DFT results

Cs₂TlBiF₆ (Fm-3m) | r2SCAN+rVV10 | V/N: 23 Å3/atom [measured: volume 23.01 Å³/atom (diffraction)]
Be₈O₂N₃F₃ (P-3m1) | r2SCAN+rVV10 | V/N: 7 Å3/atom
tin monosulfide (I4₁md) | DFT-PBE | V/N: 26 Å3/atom [measured: SnS (Pnma): volume 24.54 Å³/atom (diffraction)]
rock-salt thorium monocarbide | DFT-r2SCAN | V/N: 19 Å3/atom
VAlB₃ (Cmcm) | DFT-r2SCAN | V/N: 9 Å3/atom
Ta₃CN (P3m1) | r2SCAN+rVV10 | V/N: 12 Å3/atom
calcium chromite (P2/c) | r2SCAN+U | V/N: 12 Å3/atom [measured: CaCr2O4 (Pmmn): volume 11.79 Å³/atom (diffraction)]
C5H4Se3 (Cmc21) | r2SCAN+D4 | V/N: 15 Å3/atom
TlFe₂OCl₅ (P4/mbm) | r2SCAN+U+rVV10 | V/N: 22 Å3/atom
LiAuIn2Te4 (I-4) | DFT-r2SCAN | V/N: 33 Å3/atom
KCuSe (P4/nmm) | DFT-HSE06 | V/N: 23 Å3/atom [measured: KCuSe (P63/mmc): volume 24.06 Å³/atom (diffraction)]
NaLiFeO₃ (Fdd2) | r2SCAN+U | V/N: 10 Å3/atom
SrGeN₂ (C2/c) | DFT-r2SCAN | V/N: 16 Å3/atom
TaV2N2 (P63/mmc) | DFT-r2SCAN | V/N: 11 Å3/atom
WNBr₃ (Pmc2₁) | r2SCAN+rVV10 | V/N: 29 Å3/atom
TiVS₂ (P-3m1) | DFT-PBE | V/N: 14 Å3/atom
ScAlCO (P6₃mc) | r2SCAN+rVV10 | V/N: 12 Å3/atom [measured: ScAlCO (R-3m): volume 11.55 Å³/atom (293 K, diffraction)]
AgHg₂AsS₄ (Cm) | r2SCAN+rVV10 | V/N: 23 Å3/atom
BaBiF5 (C2/c) | DFT-PBE | V/N: 16 Å3/atom
Ag₄GeTe₃ (P6₃/mmc) | DFT-PBE | V/N: 26 Å3/atom
ZnMnSe₂ (Pmc2₁) | r2SCAN+rVV10 | V/N: 24 Å3/atom
GdIr₄Sn (F-43m) | DFT-r2SCAN | V/N: 18 Å3/atom
ThPd₂In (P6₃/mmc) | DFT-r2SCAN | V/N: 21 Å3/atom
BaMnO₂ (R-3m) | r2SCAN+U | V/N: 15 Å3/atom